Calculations on Pb3 S2 Se4 Sn3 in C2 (ε_biax = +1% in the (010) plane, all other strains zero) with DFT (r2SCAN) yield an energy relative to the unstrained cell of 1.936 meV/atom and a mean in-plane stress, positive in tension of 1.087 GPa.

With rVV10, we obtain for Au1 Pt1 Sn4 in P4/mmm a density of states within about 0.2 eV of the Fermi level of 0.476 states/eV per atom.

With r2SCAN+rVV10, we obtain for Al1 Be1 In1 S3 Se1 in P1 a volume of 21.5 Å³ per atom.

Calculations on NaCl-type HgSe with SevenNet-0 (machine-learned potential) yield a volume of 24.7 Å³ per atom. As measured, HgSe (F-43m) has a volume of 27.98 Å³/atom (diffraction).

With DFT-PBEsol, we obtain for Mg1 Te6 Zn5 in Pmm2 (remark: without LO-TO splitting) a highest zone-center phonon frequency of 268 cm⁻¹.

With GW (G₀W₀@r2SCAN), we obtain for Ca3Ti2O7 in I4/mmm a calculated band gap of 3.75 eV. In experiments on Ca3Ti2O7 (Cmc21), the band gap is 3.94 eV (single crystal, 300 K, optical absorption).

With DFT (r2SCAN), we obtain for TaCuAl2 in P4/mmm (on the lattice of TaCuGa2) a density of states within about 0.2 eV of the Fermi level of 0.244 states/eV per atom and a mean Fermi velocity of 6.696 10⁵ m/s.

Calculations on In2 S2 Te1 in I41md with DFT (LDA) yield a volume of 29.5 Å³ per atom.

Calculations on As1 Au2 P1 S8 in C2 with r2SCAN+D3(BJ) yield a lowest optical phonon at the zone centre (negative if imaginary) of 69.49 cm⁻¹.

With DFT (LDA), we obtain for Ag2HgGeSSe3 in Cm a lowest optical phonon at the zone centre (negative if imaginary) of 21.19 cm⁻¹.

With hybrid DFT (HSE06), we obtain for ordered Mo0.5W0.5Ge2 in Cmmm a lowest optical phonon at the zone centre (negative if imaginary) of 136.0 cm⁻¹.

Calculations on MgAlB4 in Immm with DFT-PBEsol yield an electron-phonon coupling constant λ of 0.305 and an electrons' mean free path at 300 K of 35.28 nm.

With DFT-PBEsol, we obtain for Li3Tl in Fm-3m (at 4.5 GPa) (remark: without LO-TO splitting) a highest zone-center phonon frequency of 403 cm⁻¹.

Calculations on Ca1 O6 Pd2 Sr1 in Amm2 with DFT-PBEsol (remark: doubtful) yield a mean electronic relative permittivity of 9.502 and a long-wavelength refractive index (mean over directions) of 3.083.

With DFT-PBEsol, we obtain for TiCo2Pt in P4/mmm (-0.75% biaxial strain in the (001) plane) (remark: doubtful: the cells may be in different spin or electronic states, so their differences needn't come from the stated change) a lowest optical phonon at the zone centre (negative if imaginary) of 167.2 cm⁻¹.

With DFT (r2SCAN), we obtain for Ag2 Pd3 Pt1 S6 in P-3m1 (at a pressure of 16 GPa) a lowest optical phonon at the zone centre (negative if imaginary) of 82.76 cm⁻¹.

With optB88-vdW, we obtain for N1 W2 in Pnnm (in the Nb2N lattice) a density of states within about 0.2 eV of the Fermi level of 0.574 states/eV per atom.

Calculations on CaSeO4 in I-4 with DFT-PBEsol yield a formation energy of -1.62 eV per atom. Measurements on CaSeO4 (phase not stated) find a formation enthalpy of -265.25 kcal/mol, or -1.9171 eV/atom (298 K).

With MVS, we obtain for 4Hb-TaS2 ((0001) in-plane biaxial strain of +0.5%) a calculated band gap of 0.00 eV.

Calculations on Al1 B2 N3 in Cm ((001) in-plane biaxial strain of -1%) with r2SCAN+rVV10 yield a longest distance from B to its first shell of neighbours of 1.481 Å and a strain normal to the (001) plane of 0.238 %.

With RS-DDH, we obtain for AlGeP in R3m a calculated band gap of 1.05 eV.

With DFT (LDA), we obtain for NaCl-type SrO (+2.25% strain along the [001] axis, no transverse cell relaxation) an energy relative to the unstrained cell of 4.968 meV/atom and a uniaxial stress, positive in tension of 4.118 GPa.

With PET-OMAD-S+D3(BJ) (machine-learned potential), we obtain for Ag2 Ca1 S2 in P-3m1 a lowest optical phonon at the zone centre (negative if imaginary) of 84.68 cm⁻¹.

Calculations on Rb2CdF2Br2 in I4/mmm with DFT (r2SCAN) yield a density of 4.474 g/cm³, a mean distance to the nearest neighbour of 2.631 Å, a lattice constant a of 4.674 Å, a lattice constant c of 16.35 Å and a mean distance from the Br site to its first shell of neighbours of 2.676 Å.

With SevenNet-l3i5 (machine-learned potential), we obtain for OsSi2 in P4/mmm (remark: without LO-TO splitting) a highest zone-center phonon frequency of 516 cm⁻¹.

Calculations on Ge2 O8 Sn1 Zr1 in Imm2 with DFT (r2SCAN) (remark: without LO-TO splitting) yield a highest zone-center phonon frequency of 838 cm⁻¹.

Calculations on Cr1 F5 Rb2 in P4/mmm ((001) in-plane biaxial strain of +4.5%) with PBEsol+U yield a largest spin moment on one atom of 2.926 μB.

With DFT (r2SCAN), we obtain for Co1 Pt1 Rh2 in I-4m2 a lattice constant a of 3.819 Å, a lattice constant c of 7.479 Å, a density of 14.00 g/cm³ and a mean distance to the nearest neighbour of 2.673 Å.

Calculations on CaHgI2 in R-3m with DFT (r2SCAN) yield a volume of 43.4 Å³ per atom.

Calculations on CdZn3SeTe3 in Pmm2 with PET-OMat-S (machine-learned potential) yield a bulk modulus of 42 GPa.

With PET-OMat-S (machine-learned potential), we obtain for Ta3Ti2 in I4/mmm (remark: doubtful: it relaxed to a cell whose proportions differ from the given one's by over 8%) a bulk modulus of 140 GPa.

With PET-OMat-S (machine-learned potential), we obtain for Mg5ZrPd3Zn3 in Imm2 a lowest optical phonon at the zone centre (negative if imaginary) of 15.93 cm⁻¹.